Calculated properties

C8H6N2O2Te4 (space group P-1), (010)-plane biaxial strain: -1.5%
functional: r²SCAN+D3(BJ)
length of lattice vector a: 4.179 Å
lattice constant b: 6.889 Å
unit cell dimension c: 11.37 Å
density: 3.558 g/cc
average nearest-neighbor distance ⟨d_NN⟩: 1.364 Å
minimum first-shell distance around Te: 2.039 Å

AlB2-type CrB2 (space group P6/mmm), +1.5% biaxial strain in the (0001) plane
functional: PBEsol
length of lattice vector a: 3.000 Å
density: 5.497 g/cc
average nearest-neighbor distance ⟨d_NN⟩: 1.903 Å
minimum first-shell distance around B: 1.732 Å
maximum first-shell B–neighbour separation r_max: 1.732 Å
strain component in the direction normal to (0001): -2.685 %
measured: unstrained CrB2 (P6/mmm): density = 5.15 g/cm³; unstrained CrB2 (hexagonal, P6/mmm): a = 2.969 Å

Li2BaCd2Ge2 (space group R-3m), +2% axial strain in the [1-100] direction
functional: PBEsol
length of lattice vector a: 4.613 Å
unit cell dimension c: 25.73 Å
density: 5.553 g/cc
average nearest-neighbor distance ⟨d_NN⟩: 2.807 Å
minimum first-shell distance around Cd: 2.696 Å
maximum first-shell Cd–neighbour separation r_max: 2.821 Å
measured: unstrained Li2BaCd2Ge2 (R-3m): a = 4.593, c = 26.119 Å (single crystal, 200 K, single-crystal X-ray diffraction)

Ba2ZrTaO6 (space group Fm-3m)
functional: r2SCAN
length of lattice vector a: 8.297 Å
density: 7.475 g/cc
average nearest-neighbor distance ⟨d_NN⟩: 2.216 Å

Ti3Rh (space group Cmcm)
functional: r2SCAN
length of lattice vector a: 6.383 Å
lattice constant b: 8.894 Å
unit cell dimension c: 4.399 Å
density: 6.556 g/cc
average nearest-neighbor distance ⟨d_NN⟩: 2.633 Å

Sc2STe2 (space group R-3m), -0.8% biaxial strain in the (0001) plane
functional: r²SCAN+rVV10
length of lattice vector a: 3.895 Å
unit cell dimension c: 29.50 Å
density: 4.846 g/cc
average nearest-neighbor distance ⟨d_NN⟩: 2.777 Å
minimum first-shell distance around S: 2.755 Å
maximum first-shell S–neighbour separation r_max: 2.755 Å

MgSnSi2O6 (space group R-3)
functional: r²SCAN+rVV10
length of lattice vector a: 4.742 Å
unit cell dimension c: 38.28 Å
density: 3.945 g/cc
average nearest-neighbor distance ⟨d_NN⟩: 1.830 Å

C5H4N2O3S2 (space group P-1), (001)-plane biaxial strain: -3.6%
functional: r²SCAN+D3(BJ)
length of lattice vector a: 5.566 Å
lattice constant b: 7.085 Å
unit cell dimension c: 9.357 Å
density: 2.006 g/cc
average nearest-neighbor distance ⟨d_NN⟩: 1.232 Å
minimum first-shell distance around S: 1.735 Å
measured: C5H4N2O3S2 (P-1): a = 5.833, b = 7.459, c = 9.197 Å (293 K, X-ray diffraction, on the paper's own axes)

Pd3ZnO6 (space group Cmmm), -0.5% axial strain in the [010] direction
functional: HSE06
length of lattice vector a: 7.106 Å
lattice constant b: 9.836 Å
unit cell dimension c: 3.094 Å
density: 7.382 g/cc
average nearest-neighbor distance ⟨d_NN⟩: 1.986 Å
minimum first-shell distance around O: 1.943 Å

SnMg2F6 (space group P-62m)
functional: PBEsol
length of lattice vector a: 5.101 Å
unit cell dimension c: 5.407 Å
density: 3.833 g/cc
average nearest-neighbor distance ⟨d_NN⟩: 2.054 Å
minimum first-shell distance around Sn: 2.441 Å
maximum first-shell Sn–neighbour separation r_max: 2.441 Å

Sc6BC (space group P2/m), (001)-plane biaxial strain: +1.6%
functional: r2SCAN
length of lattice vector a: 6.170 Å
lattice constant b: 3.305 Å
unit cell dimension c: 8.427 Å
density: 2.867 g/cc
average nearest-neighbor distance ⟨d_NN⟩: 2.558 Å
minimum first-shell distance around B: 2.413 Å

C12H12N2Se2 (space group P-1), at 3 GPa
functional: HSE06+D3
length of lattice vector a: 6.408 Å
lattice constant b: 6.974 Å
unit cell dimension c: 7.126 Å
density: 2.197 g/cc
average nearest-neighbor distance ⟨d_NN⟩: 1.197 Å